Simulation summary

compound & space group & system & method & result & observed \\
\hline
Al2SnO4 & Ama2, orthorhombic & Na interstitial & the study of a defect (r2SCAN, against HSE06's band edges, with one trapped carrier's self-interaction removed) & defect's formation energy in mid-gap, under the growth that favours it 0.60 eV; interstitial's formation energy in mid-gap, from its element -0.99 eV & - \\
LuBi2O4Cl & P4/mmm, tetragonal & - & r2SCAN & volume 16.4 Å³/atom & volume 16.18 Å³/atom (diffraction) \\
(001) epsilon-Cu3Sb surface & - & - & r2SCAN & surface energy 0.35 J/m2 & - \\
Mg2Pd3Sb & P-3m1, trigonal & - & r2SCAN & bulk modulus 115 GPa & - \\
Ca7Ni12MnO32 & Cm, monoclinic & - & HSE06 & volume 10.8 Å³/atom & - \\
CsC2N5 & C2/c, monoclinic & - & r2SCAN & net moment 0.00 μB/atom & - \\
ordered In2Se0.5S2.5 & Imma, orthorhombic & - & HSE06 & calculated least direct gap 1.45 eV; calculated band gap with spin-orbit coupling 1.35 eV & - \\
Bi12SnO20 & I23, cubic & N interstitial & the study of a defect (r2SCAN, against HSE06's band edges) & defect's formation energy in mid-gap, under the growth that favours it 4.31 eV; interstitial's formation energy in mid-gap, from its element 3.28 eV & - \\